At the PBEsol level, Ti2N2O(010) (Cmc2_1, orthorhombic) (9.0-Å-thick slab) shows an average nearest-neighbor distance ⟨dNN⟩ of 1.810 Å, a height difference between the highest and lowest nuclei in the film of 8.723 Å and a smallest interatomic separation of 1.750 Å.
According to PBE, As incorporated on the C sublattice (site 8 of 8) in TiSiC2 (Cm, monoclinic) (site fraction 1/24) has a total magnetization of the cell of 1 Bohr magnetons and a maximum site-projected spin moment of 0.093 Bohr magnetons.
According to revPBE, the (100) surface of ZrO2 (P42/nmc) (3.6 Å film) has a surface formation energy of 0.69 J/m². When ZrO2 (tetragonal, P42/nmc) is measured, the mean surface energy is 0.9 J/m² (powder, nanostructure, surface enthalpy, nanocrystalline, area from XRD crystallite size, oxide melt solution calorimetry).
According to rSCAN, NbMoGe2Si2 (Pm, monoclinic) has a mean density of states in a window of roughly ±0.4 eV centred on EF of 0.314 states/eV per atom.
According to PW91, B4 MgSe(11-20) (10.5-Å-thick slab) has an E_vac − E_CBM of 3.47 eV.
At the PET-OMAD-S (machine-learned potential) level, Au incorporated on the Ag sublattice in Y2CoAgSb2 (R3m, rhombohedral) (site fraction 1/4) shows a substitution energy E_sub of -0.73 eV.
At the r²SCAN level, Cd4Hg2S3Se3 (P1) shows a calculated largest Eg near the Fermi energy of 0.590 eV and a calculated gap between the highest occupied and lowest unoccupied levels of 0.590 eV.
According to PBE+D3(BJ), a 2D sheet of 24H-CdI2 (P3m1, trigonal) (3 layers thick) has a cleavage energy Ecl of 0.22 J/m².
At the PBE+D3(BJ) level, a 2D sheet of Re3Se4Cl (P-1, triclinic) (2 layers thick) shows an average nearest-neighbor distance ⟨dNN⟩ of 2.483 Å, a distance between the outermost atomic planes of 16.02 Å and a mean interlayer spacing ⟨d⟩ of 8.053 Å.
According to LDA, Co9Cu(010) (Amm2, orthorhombic) (6.3-Å-thick slab) has a net magnetic moment μ of 1.58 μB per atom.
According to WC, a neutral C antisite on the Si site (next to 2 C) in Si3C (P-4m2, tetragonal) (32-atom supercell at +1.2% (001) epitaxial strain) has a mean density of states in a window of roughly ±0.4 eV centred on EF of 0.140 states/eV per atom.
According to LDA, ordered ZnS0.8Te0.2(100) (I-4m2, tetragonal) (5.8-Å-thick slab) has an E_vac − E_CBM of 4.01 eV.
According to r2SCAN+rVV10, cubic AlN(110) (F-43m, cubic) (6.2-Å-thick slab) has an E_vac − E_CBM of 2.98 eV. In experiments on AlN (wurtzite, P63mc), the electron affinity is 1.9 eV (298 K).
According to PBE, Mg incorporated on the Na sublattice in ordered Na0.5Li0.5TaO3 (R3, rhombohedral) (site fraction 1/4) (remark: doubtful) has a total magnetization of the cell of 0.174 Bohr magnetons and a maximum site-projected spin moment of 0.040 Bohr magnetons.
According to PBEsol, ordered Si0.5Ge0.25Sn0.25(11-20) (R3m, rhombohedral) (H-capped slab of thickness 6.1 Å) has a distance between the slab's top and bottom atomic planes, not counting H of 4.288 Å and a minimum pair distance r_min (H atoms omitted) of 2.359 Å.
At the HSE06@PBE level, rock-salt RbI (Fm-3m) shows a calculated largest Eg near the Fermi energy of 4.676 eV and a calculated gap between the highest occupied and lowest unoccupied levels of 4.676 eV. In experiments on it, the band gap is 6.1 eV (rocksalt).